Calculated properties

F4MnO2Te (space group #2) | r2SCAN+U | formation enthalpy: -2.04 eV atom⁻¹
AuBr (space group #138) | rev-vdW-DF2 | formation enthalpy: -0.07 eV atom⁻¹ [expt.: formation enthalpy = -14 kJ/mol, or -0.07255 eV/atom (powder, 298.15 K, evaluated thermochemical table)]
InNaSe2 (space group #140) | HSEsol | formation enthalpy: -0.92 eV atom⁻¹
AlGaHLa (space group #109) | r²SCAN | formation enthalpy: -0.66 eV atom⁻¹
MnFeInO4 (space group R3m) | r2SCAN+U | formation enthalpy: -1.86 eV atom⁻¹
ordered Ba0.5Sr0.5O (space group #123) | r²SCAN | formation enthalpy: -2.84 eV atom⁻¹
NiBe4Al (space group F-43m) | r²SCAN | formation enthalpy: -0.31 eV atom⁻¹
AlFeTh (space group #189) | r²SCAN | formation enthalpy: -0.19 eV atom⁻¹
B2CCo2La (space group #139) | r²SCAN | formation enthalpy: -0.29 eV atom⁻¹
GeMnO3 (space group #161) | r2SCAN+U | formation enthalpy: -1.91 eV atom⁻¹
As2MgMn3 (space group #129) | r²SCAN | formation enthalpy: -0.43 eV atom⁻¹
F2Li2MnO4S (space group #2) | r2SCAN+U | formation enthalpy: -2.36 eV atom⁻¹